Formula & Space group & Case & Functional & Calculated direct gap E$_{g}$,dir [eV] & measured \\
\hline
M'-YTaO4 & P2/c & +1.2% shear strain between [010] and [001] & GLLB-SC & 7.136 & unstrained YTaO4 (C2/c): optical gap = 5.0 eV (single crystal, absorption edge from Tauc plots of polarized transmittance) \\